Hg₃O₂Cl₂ in P2₁/c, (001)-oriented surface, 9.6 Å film / PBE+D4 (remark: doubtful: the cells may differ in a second way, such as a distortion that only some of them made, so their differences needn't come from the stated change) / calculated direct band gap 1.870 eV
CdCaF₄ in P4/mmm, (101)-oriented surface, 9.5 Å film / revPBE+D3(BJ) / calculated direct band gap 4.380 eV
BiSb₃SeTe₅ in Cm, ultrathin sheet, 2 layers / LDA / calculated direct band gap 0.357 eV
AlGaScN₃ in P3m1, (112̄0)-oriented surface, 9.2 Å film / PBEsol / calculated direct band gap 1.109 eV
Cd₂CaC₃N₆ in C2/m, (010)-oriented surface, 10.7 Å film / PBE0@PBE / calculated direct band gap 4.666 eV
ordered Cd₀.₂₅Zn₀.₇₅O in P3m1, (112̄0)-oriented surface, 4.9 Å film / PBEsol / calculated direct band gap 1.317 eV; vs expt.: Cd0.25Zn0.75O (alloy, P63mc): band gap 2.46 eV (film, near-band-edge luminescence)
ordered In₀.₄Ga₀.₆As in R3m, (112̄0)-oriented surface, 8.2 Å film / PBEsol / calculated direct band gap 1.041 eV; vs expt.: In0.4Ga0.6As (alloy, F-43m): band gap 0.9 eV (polycrystal, direct, n-type, extrapolated to 0 K, optical absorption)
Zn₃O₂S in Imm2, (100)-oriented surface, 3.5 Å film / HSE06@PBE / calculated direct band gap 4.074 eV